First-principles data

When a (010)-oriented surface of SnSi2 [No. 44] (film thickness: 18.4 Å, termination: H) is calculated with r2SCAN (remark: doubtful: it includes the strain energy of another functional's geometry), the γ (relative to bulk and molecular H2) is 0.313 J m-2.
When Sc3AlInN5 [No. 8] is calculated with PET-MAD-S 1.6 (machine-learned potential), the shear sound speed (polycrystalline) is 5.164 km s⁻¹ and the Debye temperature derived from elastic moduli is 765.1 K.
We ran r2SCAN on a (001)-oriented surface of rock-salt KF (8.1 Å thick) (remark: doubtful: it includes the strain energy of another functional's geometry) and found that its surface energy per unit area is 0.2 J m-2.
We ran HSE06@PBE on chalcopyrite MgSiAs2 and found that its computed electronic band gap is 1.8 eV. Experiment gives it an optical gap of 1.83 eV (at an unstated temperature).
We ran PBE on TiPtSi [Pnma] and found that its a-axis lattice constant is 6.373 Å, its lattice parameter b is 3.816 Å, its cell length c is 7.397 Å, its ρ is 10.01 g cm⁻³, its average nearest-neighbor distance ⟨dNN⟩ is 2.485 Å and its shortest interatomic distance is 2.403 Å. Experiment gives it a = 6.335, b = 3.801, c = 7.336 Å (powder XRD, on the paper's own axes).
We ran PBEsol on a (100)-oriented surface of β-tin-type InSb [No. 119] (5.8 Å thick) and found that its average nearest-neighbor distance ⟨dNN⟩ is 3.046 Å, its distance between the top and bottom atomic planes of the slab is 3.597 Å and its shortest interatomic distance is 3.046 Å.
We ran PBE0@PBE on a film with its surfaces parallel to the (100) planes of CsNa2BO3 (about 9 Å thick, with sulfur in place of the outermost oxygen) and found that its computed electronic band gap is 3.6 eV.
When AlGa2N3 [No. 156] is calculated with PET-OMat-S (machine-learned potential), the atomic volume is 11 Å³ per atom.
When the neutral niobium vacancy (V(Nb)) in NbSiC2 [No. 186] (32-atom simulation cell, with respect to the elemental phases) is calculated with PBEsol (remark: doubtful: it includes the strain energy of another functional's geometry), the formation energy E_f is 3.4 eV.
We ran PET-OMat-S (machine-learned potential) on a neutral Zn vacancy (site 2 of 2) in MgZn2O3 [P21] (24-atom cell, from the pure elements) and found that its formation energy E_f is 5.5 eV.
We ran PET-OMat-S (machine-learned potential) on GeBi2Se2Te2 [R-3m] and found that its minimum optical phonon frequency ω_min at the Γ point (imaginary modes negative) is 33.08 cm-1.
We ran rVV10 on a nanosheet of ZrSnS4 [No. 10] (layer number N = 1) and found that its heat of formation is -0.9 eV atom⁻¹.
When silicon at a substitutional site (Si(Ge)) in BC8 Ge (substitution level 1/32) is calculated with PBEsol, the mean density of states in a window of roughly ±0.4 eV centred on EF is 0.219 states/eV per atom.
When a (10-10)-oriented surface of TiSiC2 [No. 186] (5.6 Å thick) is calculated with PBEsol, the surface energy per unit area is 1.9 J m-2.
We ran PBEsol on Ca6SiCO2 [No. 225] and found that its atomic volume is 19 Å³ per atom.
When TiCrP [No. 189] is calculated with WC, the mean density of states in a window of roughly ±0.4 eV centred on EF is 0.611 states/eV per atom.